| Crystal | Space group | System | Theory | Remark | Result | experiment |
|---|---|---|---|---|---|---|
| rhombohedral ordered Rb$_{0.5}$Cs$_{0.5}$Br | R$\bar{3}$m, no. 166 | - | LDA | - | lowest optical phonon frequency at Γ (imaginary shown as negative) 61.11 cm⁻¹; average ε$_∞$ 2.777; isotropically averaged refractive index n(λ → ∞) 1.666; Δn (n$_e$ − n$_o$) 0.003 | - |
| BeCdGeS3O | P1 | +2% biaxial strain in the (010) plane | DD-RSH-CAM | - | calculated E$_g$ (direct) 3.657 eV | - |
| LaYGaAl | Amm2 | - | MACE-MPA-0 (machine-learned potential) | - | Hill shear modulus 23.13 GPa; Young's modulus E in the Hill approximation 58.57 GPa; ν$_H$ 0.266; v$_L$ (polycrystal) 3.801 km s⁻¹; transverse wave speed c$_T$ in a polycrystalline solid 2.146 km s⁻¹; Debye temperature (elastic) 237.4 K | - |
| rhombohedral ordered Sn$_{0.375}$Si$_{0.625}$ | R3m, no. 160 | - | PBEsol | without LO-TO splitting | highest Γ-point phonon frequency 447 cm⁻¹ | - |
| monoclinic Cd$_2$OS | Cm, no. 8 | - | evGW0@r2SCAN | - | calculated E$_g$ (direct) 1.093 eV | - |
| rhombohedral Ca$_4$N$_2$ClI | R$\bar{3}$m, no. 166 | - | PBEsol | without LO-TO splitting | highest Γ-point phonon frequency 484 cm⁻¹ | - |
| ZnIn2SnN4 | I-4 | - | r2SCANh | - | calculated bandgap 0.7 eV | - |
| monoclinic Rb$_2$CaCd$_2$Te$_4$ | C2/m, no. 12 | - | HSE06 | doubtful: it includes the strain energy of another functional's geometry | heat of formation -1.1 eV/atom | - |
| monoclinic KBaBO$_3$ | C2/m, no. 12 | - | RPA@r2SCAN | - | heat of formation -2.7 eV/atom | - |
| Ba2MgCdAu4Zn4 | C2/m | - | PET-OMat-S (machine-learned potential) | - | lowest optical phonon frequency at Γ (imaginary shown as negative) 40.62 cm⁻¹ | - |
| cubic MgTiAuZn | F$\bar{4}$3m, no. 216 | - | MS2 | - | cell volume per atom 16 A^3/atom | - |
| Ga2S3 | R-3c | - | PBEsol | - | cell volume per atom 18 A^3/atom | Ga2S3 (Cc): volume = 21.34 Å³/atom (294 K, diffraction) |
| hexagonal MoRu | P$\bar{6}$m2, no. 187 | - | r2SCAN | - | average DOS within approximately ±0.2 eV of the Fermi level 0.847 states/eV per atom; mean carrier speed at the Fermi energy 5.287 10⁵ m/s; isotropically averaged Drude plasma energy 7.313 eV; ω$_p$ (basal plane) 7.670 eV; Drude plasma energy ħω_p along the c axis 6.541 eV; (ρλ)_avg over directions 6.094 10⁻¹⁶ Ω m² | - |
| orthorhombic Ba$_2$PtO$_4$ | Cmmm, no. 65 | - | SevenNet-l3i5 (machine-learned potential) | - | Hill shear modulus 33.07 GPa; Young's modulus E in the Hill approximation 85.71 GPa; ν$_H$ 0.296; v$_L$ (polycrystal) 4.269 km s⁻¹; transverse wave speed c$_T$ in a polycrystalline solid 2.299 km s⁻¹; Debye temperature (elastic) 280.4 K | - |
| orthorhombic MgZn$_2$Al$_3$ | Cmmm, no. 65 | - | PBEsol+D3(BJ) | - | calculated bandgap 0.0 eV | - |
| InSnS3 | P-31m | on the lattice of InGeS3 | GW (G0W0 from HSE06) | - | calculated bandgap 1.5 eV | - |
| Li3PS4 | P-43m | - | PET-OMAD-S (machine-learned potential) | - | average lattice thermal conductivity at 300 K 1.832 W/mK; direction-averaged lattice contribution to the thermal conductivity at 300 K with every element isotopically pure 1.834 W/mK | - |
| 1T-niobium disulphide | - | - | HSE06+D3(BJ) | - | average DOS within approximately ±0.4 eV of the Fermi level 0.400 states/eV per atom | - |
| monoclinic B$_3$AsPSb | Cm, no. 8 | - | r2SCAN | - | cell volume per atom 14 A^3/atom | - |
| Nb8Ir | I4/mmm | - | r2SCAN | - | calculated bandgap 0.0 eV | - |
| RbAlSe2 | R-3m | - | PET-OMat-S (machine-learned potential) | - | lowest optical phonon frequency at Γ (imaginary shown as negative) 66.78 cm⁻¹; average lattice thermal conductivity at 300 K 2.076 W/mK; lattice contribution to the thermal conductivity normal to the c axis at 300 K 2.335 W/mK; κ$_{ph}$ ∥ c at 300 K 1.560 W/mK; direction-averaged lattice contribution to the thermal conductivity at 300 K with every element isotopically pure 2.091 W/mK | - |
| monoclinic CaCu$_2$SiSe$_2$Te$_2$ | C2, no. 5 | - | PBEsol | doubtful: it relaxed to a cell whose proportions differ from the given one's by over 8% | transverse wave speed c$_T$ in a polycrystalline solid 1.745 km s⁻¹; Debye temperature (elastic) 201.8 K | - |
| trigonal RbLiZnF$_6$ | P312, no. 149 | -1.5% uniaxial strain along [0001] | r2SCAN | - | lowest optical phonon frequency at Γ (imaginary shown as negative) 61.65 cm⁻¹ | - |
| tetragonal IrPt$_2$Pd | P4/mmm, no. 123 | on the lattice of CoPt2Pd | PET-OMat-S (machine-learned potential) | without LO-TO splitting | highest Γ-point phonon frequency 218 cm⁻¹ | - |